We ran MACE-MPA-0 (machine-learned potential) on ScAlIn<sub>2</sub>O<sub>6</sub> (Cm, #8) (remark: doubtful: this method may have relaxed the cell to another structure than the given one) and found that its formation energy is -2.45 eV per atom.
We ran MACE-MPA-0+D3(BJ) (machine-learned potential) on ZnZrO<sub>3</sub> (R3c, #161) and found that its formation energy is -2.70 eV per atom.
When MnFeNi (I4mm) is calculated with SevenNet-l3i5 (machine-learned potential), the formation energy is -0.07 eV per atom.
We ran BLYP on Zn<sub>3</sub>Se<sub>2</sub>S (Imm2, #44) and found that its formation energy is -0.83 eV per atom.
We ran r²SCAN on AgCuIn<sub>4</sub> (I422, #97) and found that its formation energy is -0.01 eV per atom.
When ordered Mg<sub>0.25</sub>Zn<sub>0.75</sub>O (Amm2, #38) is calculated with PBEsol, the formation energy is -1.77 eV per atom.
When a two-dimensional crystal of PdNb<sub>2</sub>S<sub>3</sub>Se<sub>3</sub> (Cm, #8) (1 layer) is calculated with PBE+D3(BJ), the formation energy is -0.70 eV per atom.
When WSnSe<sub>4</sub> (P-6m2, #187) is calculated with rev-vdW-DF2, the formation energy is -0.23 eV per atom.
When CaCuAlSb<sub>2</sub> (P3m1, #156) is calculated with PBEsol, the formation energy is -0.37 eV per atom.
When Ag<sub>6</sub>Al<sub>5</sub>InO<sub>12</sub> (P-31m, #162) is calculated with MACE-MPA-0 (machine-learned potential), the formation energy is -1.92 eV per atom.
We ran PBE on ordered Sc<sub>0.5</sub>In<sub>0.5</sub>N (P4/mmm, #123) (remark: doubtful: it includes the strain energy of another functional's geometry) and found that its formation energy is -0.72 eV per atom.
We ran RPBE on Ge<sub>2</sub>SiC<sub>3</sub> (Cm, #8) (remark: doubtful: it includes the strain energy of another functional's geometry) and found that its formation energy is 0.46 eV per atom.
When Nb<sub>2</sub>Cr<sub>2</sub>CN (P4mm, #99) is calculated with PBE (remark: doubtful: it includes the strain energy of another functional's geometry), the formation energy is -0.62 eV per atom.
We ran PET-OMat-S (machine-learned potential) on antifluorite Ir<sub>2</sub>P and found that its formation energy is -0.41 eV per atom.
When PtNiGeSi (P2<sub>1</sub>/m, #11) is calculated with PBEsol (remark: doubtful: it includes the strain energy of another functional's geometry), the formation energy is -0.54 eV per atom.
We ran PBE on ordered Hf<sub>0.5</sub>Ti<sub>0.5</sub>Si (Pmc2<sub>1</sub>, #26) and found that its formation energy is -0.77 eV per atom.
We ran PBEsol on Hf<sub>3</sub>Ge<sub>2</sub> (P4/mbm, #127) and found that its formation energy is -0.77 eV per atom.
We ran PBE on WPb2 (P6222) and found that its formation energy is 1.10 eV per atom.
We ran PBEsol on NiPd<sub>3</sub>Ge<sub>2</sub>Si<sub>2</sub> (Pm, #6) and found that its formation energy is -0.51 eV per atom.
We ran PBEsol on W2MoSi4Ge2 (C2) (remark: doubtful: it includes the strain energy of another functional's geometry) and found that its formation energy is -0.27 eV per atom.
We ran r2SCAN+D3(BJ) on ordered W<sub>0.5</sub>Mo<sub>0.5</sub>S<sub>0.5</sub>Se<sub>1.5</sub> (Cm, #8) and found that its formation energy is -0.77 eV per atom.
When Sc<sub>3</sub>YGaN<sub>5</sub> (Cmcm, #63) is calculated with PBEsol, the formation energy is -1.57 eV per atom.
We ran PET-OMat-S (machine-learned potential) on TaWMo<sub>2</sub>Si<sub>8</sub> (Cmm2, #35) and found that its formation energy is -0.42 eV per atom.
We ran PBE on YInN2 (P4/mmm) and found that its formation energy is -0.68 eV per atom.
When ordered Cd<sub>2</sub>Sn<sub>0.5</sub>Si<sub>0.5</sub>O<sub>4</sub> (F-43m, #216) is calculated with PW91 (remark: doubtful: it includes the strain energy of another functional's geometry), the formation energy is -1.44 eV per atom.
Experiment gives ZnCl2 (Pna21) a formation enthalpy of -415.1 kJ/mol (at 298 K). We ran LDA on delta-ZnCl<sub>2</sub> and found that its formation energy is -1.34 eV per atom.
We ran PBE on ordered AgCl<sub>0.5</sub>Br<sub>0.5</sub> (R-3m, #166) (remark: doubtful: it includes the strain energy of another functional's geometry) and found that its formation energy is -0.39 eV per atom.
When MgGeAsP (I2<sub>1</sub>2<sub>1</sub>2<sub>1</sub>, #24) is calculated with PBE+D3(BJ) (remark: doubtful: it includes the strain energy of another functional's geometry), the formation energy is -0.25 eV per atom.
When ordered SnS<sub>0.4</sub>Se<sub>0.6</sub> (R-3m, #166) is calculated with SevenNet-0 (machine-learned potential), the formation energy is -0.43 eV per atom.
When a sheet of LiFeI4 (C2/m) (1 layer) is calculated with SevenNet-l3i5 (machine-learned potential) (remark: doubtful: it includes the strain energy of another functional's geometry), the formation energy is -0.54 eV per atom.
We ran PBEsol on MoAs<sub>2</sub> (C2/m, #12) and found that its formation energy is -0.31 eV per atom.
When SrAl<sub>4</sub> (I4/mmm, #139) is calculated with PBE, the formation energy is -0.23 eV per atom.